## AuGaAl (P4mm)
MACE-MPA-0 (machine-learned potential) results
volume: 18.7 Å³/atom

## ScGaInN3 (Pm)
DFT-PBEsol results
volume: 11.3 Å³/atom

## MoPt2-type VPt2
rev-vdW-DF2 results
volume: 14.5 Å³/atom
experiment: volume = 14.39 Å³/atom (diffraction)

## spinel nickel cobalt sulphide
DFT (LDA) results
volume: 13.6 Å³/atom

## molybdenum diphosphide (Cmc2_1)
PET-OMAD-S (machine-learned potential) results
volume: 14.3 Å³/atom

## ordered ScIn0.5Ga0.5Si2O7 (C2)
SevenNet-l3i5 (machine-learned potential) results
volume: 11.7 Å³/atom

## ordered Mg0.25Zn0.75O (Pm-3m)
DFT-PBE results
volume: 10.0 Å³/atom

## Ta2NbC3 (I4/mmm)
DFT-PBEsol results
volume: 11.0 Å³/atom